Computed values

MnCuInAl [P4mm], (110) surface, 8.4 Å film
functional: GGA-PBE
net magnetization: 0.79 μB/atom

NaCl-type CaTe, (110) facet, 4.5 Å thick
functional: LAK
conduction band minimum below the vacuum level: 2.51 eV
observed: CaTe (Fm-3m): electron affinity = 3.53 eV (temperature dependence of conductivity and thermionic emission)

ordered NiGe0.5Si0.5 [Pmc2_1], (010) facet, 5.7 Å thick
functional: GGA-PBE
surface energy σ: 1.86 J/m²

TaWS3Se [P3m1], neutral W vacancy, 24-atom cell
functional: r²SCAN+D3(BJ)
mean radial shift ⟨Δr⟩ of the defect's first neighbours (negative if inward): 0.026 angstrom
largest atomic shift in the host crystal: 0.145 angstrom

L12 Ag3Au [Pm-3m]
functional: GGA-PBE
atomic volume: 18.0 Å³ per atom

Al4GaInN6 [Cm]
functional: HSE
computed largest eigenvalue gap in the neighborhood of the Fermi level: 3.538 eV
computed gap between the highest occupied and lowest unoccupied levels: 3.538 eV

ordered GaTe0.25Se0.25S0.5 [P3m1], neutral H at an interstitial site, 32-atom supercell, referenced to the pure elements
functional: PBE+D3(BJ)
formation energy: 1.69 eV

chalcopyrite InCuSe2
functional: GGA-PBEsol
a-axis lattice constant: 5.756 angstrom
unit cell dimension c: 11.59 angstrom
observed: a = 5.782 Å (chalcopyrite)